Experimentally, InSe (layered, R3m) has an electron affinity of 4.45 eV (few layers).
Q: What does PBE+D3(BJ) give for a 2D sheet of gamma-indium monoselenide in R3m, no. 160 (1 layer)?
A: The electron affinity is 4.37 eV.

Task: estimate the DFT (r2SCAN) result for the (001) face of monoclinic HfTiO₄ (hafnium titanate) in P2/c, no. 13 (10.2 Å film).
Answer: electron affinity 3.86 eV